Task: estimate the PET-OMAD-S (machine-learned potential) result for cubic BaTiO3 (+3% axial strain along [111] at fixed cross-section).
Answer: strain energy E_s 11.17 meV atom⁻¹ and σ (uniaxial, tension positive) 9.219 GPa

In the lab, CsNaSe (P4/nmm) shows a volume of 33.56 Å³/atom (diffraction).
Q: What does PET-OMAD-S (machine-learned potential) give for CsNaSe (space group P4/nmm, tetragonal)?
A: The cell volume per atom is 32.6 Å^3/atom.